Simulation summary

Q: What does PET-OMAD-S (machine-learned potential) give for MgLiP in No. 166 (remark: without LO-TO splitting)?
A: The highest Γ-point phonon frequency is 365 cm-1.

Q: What does r2SCAN give for rhombohedral perovskite AlBiO3?
A: The theoretical density is 8.473 g cm⁻³, the mean nearest-neighbour (NN) spacing is 1.956 angstrom, the lattice constant a is 5.373 angstrom, the lattice parameter c is 13.36 angstrom and the avg. NN distance at the Bi site (6 neighbors) is 2.413 angstrom.
Experimentally, it has a density of 8.201 g/cm³ (perovskite, from unit-cell volume) and a = 5.375, c = 13.393 Å (trigonal).

Q: What does HSE06 give for Sn2LiCl5 in No. 1?
A: The lowest Γ-point phonon frequency excluding acoustic modes (imaginary reported as negative) is 40.99 cm-1.

Q: What does PBEsol give for Ni2Ti in No. 63 (under uniaxial strain of +1% in the [010] direction) (remark: doubtful: the average over energy may be far from the value at the Fermi level itself, and can even change the other way)?
A: The DOS within ~0.2 eV of EF is 0.891 states/eV per atom.

Q: What does MACE-MPA-0 (machine-learned potential) give for AgMgO2 in No. 65?
A: The atomic volume is 11 Å^3/atom.

Task: estimate the r2SCAN result for zinc-blende BP in F-43m (-1.6% uniaxial strain along [001]).
Answer: E(ε) − E(0) 3.146 meV per atom and stress along the uniaxial loading direction (positive for tension) -5.377 GPa

Q: What does PBEsol give for TiZr2N in No. 194 (remark: without LO-TO splitting)?
A: The highest Γ-point phonon frequency is 501 cm-1.

Q: What does TM give for Al3Li2NiY3 in No. 189 (remark: doubtful: it includes the strain energy of another functional's geometry)?
A: The formation enthalpy is -0.3 eV/atom.

Task: estimate the PBEsol result for GaAl3N2Sb2 in P-4m2.
Answer: atomic volume 18 Å^3/atom

Q: What does r2SCAN+D3(BJ)-ATM give for InFrO2 in No. 122 (uniaxially strained by +2% along [100], zero transverse strain)?
A: The mean clamped-ion dielectric constant is 3.717 and the zero-frequency electronic refractive index (directional average) is 1.928.

Task: estimate the HSE06 result for L12 Ni3Pt in No. 221 ((110) in-plane biaxial strain of +1%) (remark: doubtful: the cells may be in different spin or electronic states, so their differences needn't come from the stated change).
Answer: atomic volume 13 Å^3/atom

Task: estimate the r2SCAN-L result for Sn2ZrSe6 in No. 164.
Answer: calculated electronic band gap 0.7 eV

Task: estimate the PBEsol result for InZnTiHf in No. 99 ((001) in-plane biaxial strain of -1.2%) (remark: without LO-TO splitting).
Answer: highest Γ-point phonon frequency 234 cm-1

Task: estimate the r2SCAN result for V6IrGa in Pm-3.
Answer: electron-phonon coupling constant λ 0.764 and mean free path le of conduction electrons at 300 K 2.061 nm

Q: What does r2SCAN+D3(BJ)-ATM give for BiNaK2 in No. 194 ((0001) in-plane biaxial strain of -3%)?
A: The E(ε) − E(0) is 9.007 meV per atom and the direction-averaged in-plane stress σip (positive for tension) is -1.324 GPa.

Q: What does r2SCAN give for Ru3Ti2Ta in No. 123?
A: The lowest Γ-point phonon frequency excluding acoustic modes (imaginary reported as negative) is 95.90 cm-1.

Task: estimate the r2SCAN result for Al3W8B in No. 89.
Answer: atomic volume 14 Å^3/atom

Task: estimate the PBEsol result for B3N2P in I-4m2 (+0.75% biaxial strain in the (110) plane).
Answer: calculated electronic band gap 1.0 eV

Q: What does HSE06 give for copper zinc silicon sulfide (Cu2ZnSiS4) in No. 7 ((100) in-plane biaxial strain of +1.2%)?
A: The calculated electronic band gap is 3.0 eV.
Measurements on unstrained Cu2ZnSiS4 (orthorhombic, wurtzite-derived, Pmn21) find a band gap of 3.04 eV.

Q: What does HSE06 give for ScGaAg2S4 in No. 82 (remark: doubtful)?
A: The conduction-band effective mass is 0.86 m₀.

Q: What does HSE06 give for Ga3PN2 in No. 36?
A: The calculated minimum direct band gap is 2.902 eV.

Task: estimate the r2SCAN+SOC result for ZrSi2-type hafnium disilicide (under 8 GPa pressure).
Answer: atomic volume 15 Å^3/atom
Measurements on HfSi2 (Cmcm) at ambient pressure find a volume of 16.23 Å³/atom (diffraction).

Task: estimate the r2SCAN result for calcium carbonate (CaCO3) in No. 44.
Answer: formation enthalpy -2.4 eV/atom
Experiment gives CaCO3 (R-3c) a formation enthalpy of -1206.9 kJ/mol (298 K).

Q: What does PET-OMat-S (machine-learned potential) give for SrCa3Mg6Ga2 in R3m?
A: The lowest Γ-point phonon frequency excluding acoustic modes (imaginary reported as negative) is 52.45 cm-1.

Q: What does PET-MAD-S 1.6 (machine-learned potential) give for Cu2O in Pn-3m (+3% biaxial strain in the (111) plane)?
A: The atomic volume is 13 Å^3/atom.
Measurements on unstrained Cu2O (Pn-3m) find a volume of 12.97 Å³/atom (diffraction).

Q: What does HSE06 give for Zn2Pd in No. 164?
A: The lowest Γ-point phonon frequency excluding acoustic modes (imaginary reported as negative) is 93.73 cm-1.

Task: estimate the HSE06 result for KFrCl2 in No. 166.
Answer: calculated electronic band gap 5.8 eV

Q: What does HSE06+D3 give for silicon tetrachloride (SiCl4) in No. 121?
A: The calculated electronic band gap is 7.2 eV.

Task: estimate the BEEF-vdW result for AuCaSrSb in No. 216.
Answer: lowest Γ-point phonon frequency excluding acoustic modes (imaginary reported as negative) 49.07 cm-1

Task: estimate the r2SCAN+D3(BJ) result for ZrS2 in P63mc (+2% uniaxial strain along [11-20]).
Answer: atomic volume 23 Å^3/atom

Task: estimate the HSE06 result for MnCaSi2O6 in No. 148.
Answer: lowest Γ-point phonon frequency excluding acoustic modes (imaginary reported as negative) 139.3 cm-1

Q: What does WC give for ordered Ta0.75Nb0.25W1.5Mo0.5 in No. 71?
A: The DOS within ~0.4 eV of EF is 0.493 states/eV per atom.